Crystal & Symmetry & System & Theory & Remark & Result & expt. \\
\hline
Al3B2O20P5 & I-4 & compare: mixture & PBEsol & - & volume calculated with the PBEsol functional 12.95 A^3/atom; E_f (PBEsol) -2.540 eV atom⁻¹ & - \\
Cr2O6Pd & P4_2/mnm & - & PBE & - & ΔEf -1.39 eV atom⁻¹ & - \\
B2CaS4 & I-4 & - & PBE0 & - & net spin moment 0.00 μB/atom & - \\
zircon-type dysprosium vanadate & - & - & r²SCAN & - & volume 13.2 A^3/atom & volume = 13.42 Å³/atom (diffraction) \\
Rh3Zn & Pm-3n & - & r²SCAN & - & maximum atomic magnetic moment μ_max 0.69 μ_B; μ0M 0.43 T; absolute spin polarisation at the Fermi level 26 %; FM stabilisation energy against the most favourable competing order 3 meV per magnetic atom & - \\
FeO6OsPbSr & P1 & - & r²SCAN & - & net spin moment 0.00 μB/atom & - \\
Bi2NaTl & P4/mmm & - & r2SCAN+rVV10 & - & volume 29.4 A^3/atom & - \\
Co4GaY4 & C2/m & - & r²SCAN & the magnetic order is undecided & maximum atomic magnetic moment μ_max 1.39 μ_B; μ0M 0.22 T; absolute spin polarisation at the Fermi level 3 %; FM stabilisation energy against the most favourable competing order 0.0 meV per magnetic atom & - \\
PrZn2 & P6/mmm & - & PBE & - & volume 22.4 A^3/atom & - \\
NaFe2Se2 & C2/m & - & r²SCAN & - & net spin moment 0.00 μB/atom & - \\
BaH8Ru & I-4m2 & - & r²SCAN & - & volume 10.4 A^3/atom & - \\
ordered Mg0.75Zn0.25S & P2/m & - & r2SCANh & - & net spin moment 0.00 μB/atom & - \\
Li8N2Te & I41md & - & r²SCAN & - & net spin moment 0.00 μB/atom & - \\
CoLa2NiO6 & P2_1/c & - & HSE06 & - & theoretical energy band gap 1.69 eV & - \\
rock-salt ZrSe & Fm-3m & no spin & PBE & - & density 6.86 g/cm3; cohesive energy per atom 5.42 eV atom⁻¹; D(EF) 0.82 per eV per atom & - \\
V3ReB4 & Pmm2 & - & PBE & - & volume 9.3 A^3/atom & - \\
AgRh3Zn4 & Im-3m & - & r²SCAN & - & density 10.30 g/cm3; energy relative to competing phases -4 meV/atom; cohesive energy per atom 3.53 eV atom⁻¹; D(EF) 0.20 per eV per atom & - \\
I2MnNi & R3m & - & r2SCAN+rVV10 & - & net spin moment 0.00 μB/atom & - \\
hexagonal perovskite RbMgH3 & P63/mmc & - & r²SCAN & - & net spin moment 0.00 μB/atom & - \\
Mg4NiSiH4 & C2/m & - & r²SCAN & - & ΔEf -0.25 eV atom⁻¹ & - \\
Al4BaCaO8 & Imm2 & - & HSE06 & - & net spin moment 0.00 μB/atom & - \\
BePd3Sc3Si2 & P-62m & - & r²SCAN & - & bulk modulus 133 GPa & - \\
NiO8Sr4Ta & Cmcm & - & r2SCAN+U & - & ΔEf -2.90 eV atom⁻¹ & - \\
double perovskite Ba2LiO6Re & - & - & r²SCAN & - & density 6.99 g/cm3; energy relative to competing phases -90 meV/atom; cohesive energy per atom 5.62 eV atom⁻¹ & - \\